Within DFT (r2SCAN), Rh₂RuO₆ (P4₂/mnm, No. 136) is found to have an average volume per atom of 10.4 Å³/atom.
BaSe (Pm-3m) (compare: structure) was studied in DFT (LDA), where its LDA equilibrium volume equals 28.96 Å³/atom and its formation energy in the local density approximation equals -1.968 eV per atom. As measured, BaSe (Fm-3m) has a volume of 35.94 Å³/atom (diffraction) and a formation enthalpy of -89 kcal/mol, or -1.93 eV/atom (298.15 K).
The (112) surface of Ba5Bi2O2 (P4/mmm) was studied in r2SCAN+rVV10, where its ionization potential (IP) equals 3.06 eV.
Within r2SCANh, KSrTiRuO₆ (F-43m, No. 216) is found to have an average volume per atom of 11.8 Å³/atom.
CoPdZn2 (Fm-3m) was studied in DFT (PBEsol), where its elastic shear modulus equals 66 GPa and its E equals 175 GPa.
Within r2SCAN+U, epidote (Ca₂FeAl₂Si₃O₁₂(OH)) is found to have a magnetic moment of 0.00 μB/atom.
Within DFT (r2SCAN), Ti₂AuGa (I-4m2, No. 119) (remark: the magnetic order is undecided) is found to have a magnetic moment of 0.53 μB/atom.
Within DFT (r2SCAN), Sr₃Ni₈B₈ (P-1, No. 2) is found to have an elastic shear modulus of 48 GPa and an E of 125 GPa.
Within DFT (r2SCAN), CaLaMgTaO6 (P21) is found to have a magnetic moment of 0.00 μB/atom.
Cr3Pt (Pm-3n) was studied in DFT (r2SCAN), where its theoretical density equals 10.45 g/cc, its cohesive energy per atom equals 4.18 eV per atom and its density of states at the Fermi level equals 0.591 per eV per atom.
Within DFT (r2SCAN), Sc₂HfN (P6₃/mmc, No. 194) (remark: the magnetic order is undecided) is found to have a magnetic moment of 0.20 μB/atom.
CuAuTiSe3 (Cm) was studied in the learned potential PET-MAD, at its own relaxed structure and not DFT's, where its V_0 (MLIP-relaxed structure) equals 22.06 Å³/atom, its formation energy from a machine learning potential at its own optimized geometries equals -0.619 eV per atom and its energy relative to competing phases from a machine-learning potential at its own optimized geometries equals 125 meV/atom.